Computed values

| formula | space group | case | functional | result | measured |
|---|---|---|---|---|---|
| Al5P3Sb2 | R3m | - | r2SCAN meta-GGA | calculated density 3.283 g/cm³; mean nearest-neighbour distance 2.428 angstrom; length of lattice vector a 4.062 angstrom; lattice parameter c 50.05 angstrom; average nearest-neighbor distance at the 4-coordinate Al site 2.497 angstrom | - |
| CoNiGeSi | Pmc2₁ | - | PET-OMat-S (machine-learned potential) | V/N 12.7 Å³ per atom | - |
| WMoO6 | P4cc | - | DFT-LDA | formation energy per atom -2.49 eV per atom | - |
| ordered Cd₀.₇₅Zn₀.₂₅Se | P2₁ | +1.5% uniaxial strain along [001] | GGA-PBEsol | hole effective mass (harmonic mean over directions) 0.181 m_e; strain energy 0.790 meV per atom; uniaxial normal stress (compression negative) 0.717 GPa | - |
| BaPb₂As₂O₈ | P1 | -1% biaxial strain in the (010) plane | GGA-PBEsol | V/N 15.1 Å³ per atom | - |
| Co₂GePd₂Si₅ | P4mm | - | r2SCAN meta-GGA | V/N 13.0 Å³ per atom | - |
| In₃AlN₃As | Pmmm | - | DFT-LDA | formation energy per atom -0.10 eV per atom | - |
| V₃Co₃AsP | C2 | - | GGA-PBE | V/N 12.3 Å³ per atom | - |
| Ba₂BiTaO₆ | C2/m | - | GGA-PBE | V/N 16.2 Å³ per atom | - |
| hexagonal Na₃P | - | - | GGA-PBE | V/N 23.9 Å³ per atom | volume = 23.32 Å³/atom (165 K, diffraction) |
| W₃Ge₂Si₄ | Cm | - | DFT-LDA | density of states within about 0.2 eV of the Fermi energy 0.132 states/eV per atom | - |
| fcc Sb | Fm-3m | - | SevenNet-l3i5 (machine-learned potential) | elastic constant C11 49.97 GPa; elastic constant C12 56.61 GPa; elastic constant C44 11.49 GPa | - |
| demicheleite-(Cl) (BiSCl) | - | at 1.5 GPa | DFT-LDA | hole effective mass (harmonic mean over directions) 0.653 m_e | - |
| HgSnSeTe | P4/mmm | on the lattice of PbSnSeTe | GGA-PBE | calculated band gap 0.00 eV | - |
| Li2HgV3O8 | P-1 | - | PBE+U | maximum local spin moment 1.930 Bohr magnetons | - |
| CaHI | P6₃/mmc | - | PBE0@PBE | calculated band gap 4.38 eV | - |
| Pb₂ZrTaO₆ | P4/mmm | - | rSCAN | density of states within about 0.2 eV of the Fermi energy 0.447 states/eV per atom | - |
| Ag₅InAsO₆ | P312 | +1.5% biaxial strain in the (0001) plane | SevenNet-0 (machine-learned potential) | strain energy 3.434 meV per atom; average in-plane stress (tensile positive) 2.528 GPa | - |
| InSbSe₃ | R3m | - | PBEsol+D3(BJ) | V/N 24.1 Å³ per atom | - |
| NbW₃CrN₅ | P3m1 | -1% biaxial strain in the (0001) plane | GGA-PBE | V/N 10.0 Å³ per atom | - |
| ScTaO4 | P-4m2 | at 2.5 GPa | DFT-LDA | V/N 9.9 Å³ per atom | - |
| HfN | Fm3̄m | on the lattice of TiN | r2SCAN meta-GGA | elastic constant C44 151.9 GPa; ν_VRH 0.308; longitudinal wave velocity of the polycrystalline aggregate 7.573 km/s; transverse wave speed c_T in a polycrystalline solid 3.990 km/s; Debye temperature from elastic constants 626.5 K | unstrained HfN (NaCl type, Fm-3m): Debye temperature = 291 K (298 K, diffraction, X-ray Debye-Waller factors); unstrained HfN (cubic, Fm-3m): Poisson's ratio = 0.25 |
| EuYN₂ | P6̄m2 | at 5 GPa | PW91+U | maximum local spin moment 5.952 Bohr magnetons | - |
| K₄CuAlF₈ | C2/m | -3% biaxial strain in the (001) plane | GGA-PBEsol | average in-plane stress (tensile positive) -3.156 GPa | - |
| Mo₃ReS₈ | P6̄m2 | - | LDA (VWN) | magnetic moment 0.00 μ_B/atom | - |
| HfZr₂VN₄ | Pmm2 | - | HSE06 hybrid DFT | magnetic moment 0.28 μ_B/atom | - |
| Ti₂VCN₂ | C2 | C2 order | PET-MAD-S 1.6 (machine-learned potential) | bulk modulus B 263 GPa | - |
| KLaHf₂O₆ | Amm2 | - | PW91 | calculated lowest direct band-gap energy E_dir 3.783 eV | - |
| Co₃Pd₂Ge₂Si₃ | Cmmm | at 8 GPa | GGA-PBEsol | length of lattice vector a 3.928 angstrom; b-axis length 22.66 angstrom; lattice parameter c 2.706 angstrom; calculated density 8.535 g/cm³; mean nearest-neighbour distance 2.414 angstrom; distance from germanium to the closest atom in its first coordination shell 2.391 angstrom | - |
| Y2SSe2 | P-6m2 | - | HSE06@PBE | calculated lowest direct band-gap energy E_dir 2.636 eV | - |
| BaSr₇Zn₄S₁₂ | Pm | - | PET-OMat-S (machine-learned potential) | V/N 24.5 Å³ per atom | - |
| Ga₄Al₂Sb₂PN₃ | Pm | +1.6% uniaxial strain along [001] | GGA-PBEsol | longest Sb bond length in the first coordination shell 2.768 angstrom; mean lateral strain ε_lat -0.451 % | - |